DFT results

When monoclinic Mo₄S₅SeTe₂ [Cm] (ε_biax = -0.75% in the (100) plane) is calculated with PBE+rVV10L, the calculated lowest direct bandgap is 0.840 eV.
We ran HSEsol on 2H-CuScO2 [P63/mmc] and found that its calculated lowest direct bandgap is 3.804 eV. In experiments on CuScO2 (3-layer polytype, R-3m), the optical gap is 3.88 eV (powder, UV-vis absorption spectra).
When monoclinic Ga₃PAs₂ [Cm] is calculated with GLLB-SC, the calculated lowest direct bandgap is 1.167 eV.
When rhombohedral GeSi₅C₅Sn [R3] (+2% biaxial strain in (0001), no Poisson relaxation) is calculated with HSE06@PBE, the calculated lowest direct bandgap is 2.719 eV.
When trigonal MgIn₂HfO₆ (magnesium indium hafnium oxide) [P-3m1] is calculated with HSE03, the calculated lowest direct bandgap is 2.663 eV.
When tetragonal BaPbO₂ (barium lead oxide) [P4/mmm] is calculated with DFT (PBE), the calculated lowest direct bandgap is 0.760 eV.
We ran HSE06 hybrid DFT on monoclinic ordered In₀.₇₅Ga₀.₂₅N [Cm] and found that its calculated lowest direct bandgap is 1.174 eV.
We ran DFT (PBEsol) on cubic ScPb₂BiO₆ (scandium lead bismuth oxide) [Fm-3m] (at the lattice parameters of ScPb₂SbO₆) and found that its calculated lowest direct bandgap is 2.368 eV.
When a sheet of Cu₂Ga₂SSe₃ is calculated with r2SCAN meta-GGA, the calculated lowest direct bandgap is 0.429 eV.
When Mg2Zn2S3Se [P3m1] is calculated with HSEsol, the calculated lowest direct bandgap is 2.759 eV.
When hexagonal SnC (tin carbide) [P6₃mc] (shear strain of +1.5% between the [1-100] and [11-20] directions) is calculated with DFT (PBEsol), the calculated lowest direct bandgap is 0.772 eV.
We ran PBE0 on wurtzite InSb [P6₃mc] and found that its calculated lowest direct bandgap is 1.218 eV. Experimentally, InSb (sphalerite, F-43m) has a band gap of 0.17 eV (300 K, direct).
We ran HSE06 hybrid DFT on cubic Ag₂O [Pn-3m] (ε_biax = -1.5% in the (001) plane) and found that its calculated lowest direct bandgap is 1.195 eV. As measured, unstrained Ag2O (Pn-3m) has a band gap of 1.46 eV.
We ran DFT (PBE) on tetragonal ordered Hf₀.₇₅Zr₀.₂₅Se₂ [P-4m2] and found that its calculated lowest direct bandgap is 0.206 eV.
We ran GFN1-xTB (tight binding) on monoclinic GeSi₁₁ [Cm] (at the lattice parameters of SnSi₁₁) and found that its calculated lowest direct bandgap is 0.586 eV.
We ran r2SCAN meta-GGA on Zr2N2O [P21/m] (started as P21/m) and found that its calculated lowest direct bandgap is 1.921 eV.
When rock-salt CaSe [Fm-3m] is calculated with r²SCANh+D4+SOC, the calculated lowest direct bandgap is 3.994 eV. In the lab, CaSe (Fm-3m) shows a smallest direct gap of 4.9 eV.
We ran GW (G₀W₀@PBE) on tetragonal Ca₂TiSnO₆ (calcium titanium tin oxide) [P4mm] and found that its calculated lowest direct bandgap is 4.098 eV.
We ran HSE06@PBE on SiO2 [Ibam] (at 8 GPa) and found that its calculated lowest direct bandgap is 7.288 eV. Experimentally, SiO2 (P42/mnm) at ambient pressure has an optical gap of 8.75 eV (single crystal, 290 K, optical absorption threshold).
When rhombohedral Li₂SbNbO₆ [R-3] (+2% [11-20] uniaxial strain) is calculated with HSE06@PBE, the calculated lowest direct bandgap is 5.113 eV.
When tetragonal AlBN₂ [P-4m2] (ε_biax = -3.6% in the (001) plane) is calculated with DFT (PBEsol), the calculated lowest direct bandgap is 3.229 eV.
We ran PBE0@PBE on zinc-blende ZnS [F-43m] (-1% biaxial strain in the (111) plane) and found that its calculated lowest direct bandgap is 4.101 eV. Experimentally, unstrained ZnS (zincblende, F-43m) has a band gap of 3.8 eV (direct).
When orthorhombic PbCdSSe [Pmm2] is calculated with HSEsol, the calculated lowest direct bandgap is 1.856 eV.
We ran RPBE on wurtzite AlN [P6₃mc] and found that its calculated lowest direct bandgap is 4.150 eV. In the lab, it shows a band gap of 6.2 eV (2H, 300 K).